Computed values

We ran r2SCAN on Ag8MgAl7O16 (space group R-3m, no. 166) and found that its crystallographic density Dx is 6.23 g cm⁻³, its ΔE vs. competing phases is 17 meV/atom, its cohesive energy (E_coh) is 5.07 eV atom⁻¹ and its DOS at the Fermi level is 0.27 per eV per atom.

When Ni2BeSi2 (space group P-3m1, no. 164) is calculated with r2SCAN, the crystallographic density Dx is 5.41 g cm⁻³, the ΔE vs. competing phases is -22 meV/atom, the cohesive energy (E_coh) is 4.96 eV atom⁻¹ and the DOS at the Fermi level is 0.21 per eV per atom.

We ran r²SCAN+U ΔSCF, scaled to measurement on Gd12Al17Si3O45N3 (space group P1) and found that its est. first 4f-to-5d transition energy of Ce(III) in absorption is 1.73 eV.

Measurements on La2O3 (P-3m1) find a bulk modulus of 113 GPa (powder, high-pressure equation of state). We ran r2SCAN on La2O3 (space group P-4m2, no. 115) and found that its bulk modulus is 95 GPa.